At the DFT-HSE06 level, ordered Hf$_{0.75}$Ti$_{0.25}$O$_2$ [No. 166] shows a computed electronic band gap of 3.54 eV.
At the MGGAC level, lead(IV) sulfide [No. 186] shows a computed electronic band gap of 0.67 eV.
At the DFT-HSE06 level, Pd$_5$Au [No. 12] shows a computed electronic band gap of 0.00 eV.
According to DFT-HSE06, CsMg$_4$N$_2$As [No. 123] has a computed electronic band gap of 1.15 eV.
At the optPBE-vdW level, CaCoNiSn$_2$ [No. 119] shows a computed electronic band gap of 0.00 eV.
According to rev-vdW-DF2, sulfur dioxide [No. 41] (-2% uniaxial strain along [010]) has a computed electronic band gap of 2.48 eV.
At the r2SCAN+rVV10 level, CoTeCl [C2/m] shows a computed electronic band gap of 0.93 eV.
At the DFT-HSE06 level, Ga$_2$AlN$_3$ [No. 21] shows a computed electronic band gap of 3.80 eV. When Ga2AlN3 (alloy, P63mc) is measured, the band gap is 4.09 eV (film, photoluminescence peak).
According to DFT-PBEsol, AlB2-type chromium diboride (-1% uniaxial strain along [0001]) has a computed electronic band gap of 0.00 eV. In experiments on unstrained CrB2 (P6/mmm), the band gap is 0 eV (a metal, no gap).
According to vdW-DF2, HfZrTi$_2$Nb$_4$Ge$_4$ [No. 38] (+2% uniaxial strain along [100], other dimensions held) has a computed electronic band gap of 0.00 eV.
According to DFT-HSE06, Ge4Zn2O4Br3Cl [P1] (at 2 GPa) has a computed electronic band gap of 3.11 eV.
According to HSE06+D3(BJ), C$_{20}$H$_{12}$Br$_2$N$_4$O$_4$ [No. 9] has a computed electronic band gap of 2.29 eV.